First-principles data

## ThCr2Si2-type BaPd2As2
PBEsol results
length of lattice vector a: 4.454 Å
lattice parameter c: 10.46 Å
density: 8.007 g/cm^3
average nearest-neighbor distance ⟨d_NN⟩: 2.730 Å
shortest center-to-vertex distance in the As coordination polyhedron: 2.554 Å
lab value: a = 4.486, c = 10.315 Å (high-temperature form, ThCr2Si2 type)

## ZrSn2 (Fddd, #70)
PBE results
length of lattice vector a: 5.722 Å
unit-cell parameter b: 9.688 Å
lattice parameter c: 10.02 Å
density: 7.862 g/cm^3
average nearest-neighbor distance ⟨d_NN⟩: 2.987 Å
lab value: a = 5.643, b = 9.574, c = 9.927 Å (C54 (TiSi2 type), powder XRD, on the paper's own axes)

## AlB3P4 (P-43m, #215), uniaxially strained by +0.5% along [111]
PBEsol results
length of lattice vector a: 4.790 Å
density: 2.770 g/cm^3
average nearest-neighbor distance ⟨d_NN⟩: 2.051 Å
shortest center-to-vertex distance in the P coordination polyhedron: 2.024 Å
longest P–neighbour distance in the first coordination sphere: 2.233 Å

## hexagonal barium metatitanate
PBE results
length of lattice vector a: 5.763 Å
lattice parameter c: 14.05 Å
density: 5.750 g/cm^3
average nearest-neighbor distance ⟨d_NN⟩: 2.154 Å
shortest center-to-vertex distance in the Ti coordination polyhedron: 1.967 Å
longest Ti–neighbour distance in the first coordination sphere: 2.010 Å
lab value: a = 5.735, c = 14.05 Å (hexagonal), density 5.806 g/cm³ (hexagonal)

## Co2Ni3Cu2 (Cm, #8), uniaxially strained by +0.8% along [001]
PBEsol results
length of lattice vector a: 8.182 Å
unit-cell parameter b: 2.452 Å
lattice parameter c: 7.486 Å
density: 9.362 g/cm^3
average nearest-neighbor distance ⟨d_NN⟩: 2.432 Å
shortest center-to-vertex distance in the Cu coordination polyhedron: 2.445 Å

## HgAl2SiO6 (P-3m1, #164)
PBE+D3(BJ) results
length of lattice vector a: 2.951 Å
lattice parameter c: 14.70 Å
density: 5.674 g/cm^3
average nearest-neighbor distance ⟨d_NN⟩: 1.847 Å

## CdGeI6, two-dimensional (2D) nanosheet
PBEsol results
length of lattice vector a: 7.104 Å
average nearest-neighbor distance ⟨d_NN⟩: 2.778 Å
vertical distance between the top and bottom atoms: 3.274 Å
shortest center-to-vertex distance in the I coordination polyhedron: 2.755 Å
longest I–neighbour distance in the first coordination sphere: 2.940 Å

## TaMo2ReS8 (Pmm2, #25)
PBE+D3(BJ) results
length of lattice vector a: 3.164 Å
unit-cell parameter b: 12.11 Å
lattice parameter c: 5.479 Å
density: 6.454 g/cm^3
average nearest-neighbor distance ⟨d_NN⟩: 2.400 Å
shortest center-to-vertex distance in the S coordination polyhedron: 2.391 Å